DFT results

crystal; space group; system; experiment; method; remark; result
ZrSSe; No. 186; -; -; TASK; -; hole eff. mass (directional harmonic avg.) 0.415 m_e
Xe; Im-3m; +1.2% shear strain between [001] and [110]; -; r²SCAN+D3(BJ); -; electron band mass 0.41 m_e
Sc3InO6; R3; -; -; WC; doubtful; hole eff. mass (directional harmonic avg.) 2.496 m_e
Li2Ga2Se3S; Fmm2; -; -; DFT-r2SCAN; -; hole eff. mass (directional harmonic avg.) 0.571 m_e
β-ZrSi; Cmcm; -1% uniaxial strain along [001]; unstrained ZrSi (phase not stated): band gap = 0 eV (metallic, no gap); DFT-r2SCAN; -; calculated band gap Eg 0.00 eV
C15H7Cl2N4O2; No. 14; -; -; HSE06+D3(BJ); doubtful: the cell isn't fully relaxed; electron band mass 1.53 m_e
CO2; Pa-3; at 4 GPa; -; DFT-PBEsol; -; electron band mass 0.79 m_e
NiUBa2O6; No. 225; -; a = 8.336 Å (experimental value quoted from Galasso); DFT-PBEsol; -; "volumetric mass density 7.892 g cm⁻³; average nearest-neighbor distance ⟨dNN⟩ 2.225 Å; a 8.251 Å; ⟨d⟩ from the Ni site to its 4 NNs 2.049 Å"
MnMoCl5; No. 15; -; -; DFT-r2SCAN; -; ΔEf -1.28 eV per atom
Fe6VNb; No. 187; -; -; DFT (LDA); -; "electronic density of states near the Fermi level (within about 0.2 eV) 1.517 states/eV per atom; DOS spin polarization near EF -20.76 %; largest on-site spin moment 0.705 μ_B"
SnW3Ta2; No. 65; -; -; DFT-r2SCAN; -; ΔEf 0.15 eV per atom
Sr3BaSeTe3; No. 38; ε_biax = +2% in the (010) plane; -; DFT-HSE06; -; calculated band gap Eg 2.54 eV
Pt2PdPbO6; No. 65; -; -; DFT-PBEsol; -; mean atomic volume 12.4 Å³ per atom
Zn3Ni2CoIr3Y6; No. 44; -1.5% uniaxial strain parallel to [001]; -; DFT-PBEsol; -; calculated band gap Eg 0.00 eV
GeBiSbSe4; -; freestanding sheet; -; optB88-vdW; -; calculated band gap Eg 0.74 eV
Mn2AlB2 MAB phase; Cmmm; -1.2% biaxial strain in the (100) plane; -; HISS; doubtful; "total energy per atom referenced to zero strain 3.520 meV atom⁻¹; average in-plane normal stress (+ tensile, − compressive) -4.547 GPa"
Al4PAsSb2; No. 8; -3% uniaxial strain parallel to [001]; -; DFT-PBEsol; -; "hole eff. mass (directional harmonic avg.) 0.228 m_e; total energy per atom referenced to zero strain 6.518 meV atom⁻¹; longitudinal stress in uniaxial tension (+) or compression (−) -2.680 GPa"
C2H8N2; No. 14; external pressure of 3 GPa; -; DSH; -; calculated band gap Eg 8.20 eV
CrV2TiC4; No. 160; ε_biax = +0.75% in the (0001) plane; -; vdW-DF2; -; electronic density of states near the Fermi level (within about 0.2 eV) 0.582 states/eV per atom
InB2N3; No. 176; external pressure of 3 GPa; -; DFT-r2SCAN; -; electron band mass 0.28 m_e
HgSbP; No. 160; -; -; DFT-HSE06; -; calculated band gap Eg 0.00 eV
WTaCr2N4; No. 143; -; -; DFT-PBEsol; -; magnetic moment per atom 0.22 Bohr magnetons per atom
Sc4MgZnGa2; P4/mmm; -; -; DFT-r2SCAN; -; mean atomic volume 19.4 Å³ per atom
SnZr2La; No. 63; -; -; DFT-PBEsol; -; Debye temperature from elastic constants 203.7 K
Cu2Cs3Cl3IBr; No. 119; -; -; DFT-HSE06; -; "volumetric mass density 3.925 g cm⁻³; average nearest-neighbor distance ⟨dNN⟩ 2.897 Å; a 5.159 Å; cell length c 26.67 Å; average first-shell bond length around the Cu site 2.296 Å"
HfTe3; No. 129; -; -; SG4; doubtful; electronic density of states near the Fermi level (within about 0.2 eV) 0.651 states/eV per atom
Al2W3Ti2Ta; No. 5; -; -; r²SCAN+rVV10; -; electronic density of states near the Fermi level (within about 0.2 eV) 1.027 states/eV per atom
C4H12Cl2CoN20; No. 104; external pressure of 4 GPa; C4H12Cl2CoN20 (P4nc) at ambient pressure: volume = 10.23 Å³/atom (153 K, diffraction); r²SCAN+rVV10; -; mean atomic volume 8.6 Å³ per atom
Al3MgZn4Rh4Ir4; No. 111; -; -; DFT (LDA); doubtful; electronic density of states near the Fermi level (within about 0.4 eV) 0.407 states/eV per atom
HgRuBa2O6; No. 225; -; -; BEEF-vdW; -; ΔEf -1.60 eV per atom
BiInKCs; No. 160; external pressure of 2 GPa; -; DFT-PBEsol; -; hole eff. mass (directional harmonic avg.) 0.632 m_e
Ba4SrMgN2Bi2; No. 65; -; -; DFT-r2SCAN; -; ΔEf -0.96 eV per atom